| Crystal | Symmetry | measured | Method | Cell volume per atom [Å3/atom] |
|---|---|---|---|---|
| periclase (magnesium oxide) | - | volume 9.33 Å³/atom (diffraction) | r2SCAN+U | 9.3 |
| K₂AgSbTe₃ | P2₁3 | - | r2SCAN+rVV10 | 36.7 |
| TiPt₅Si | P4/mmm | - | LDA | 14.7 |
| Ru4Ga3Ge | Pmmm | - | r²SCAN | 13.5 |
| Na₂LiSn₃N₃ | P31m | - | r2SCAN+rVV10 | 16.8 |
| Ni₄Ga₃Ge₄ | R3m | - | r²SCAN | 14.5 |
| Ni₃Pt₂ | P1̄ | - | r²SCAN | 12.7 |
| ZnSc₄Hf(AsO₄)₆ | Imm2 | - | r²SCAN | 11.5 |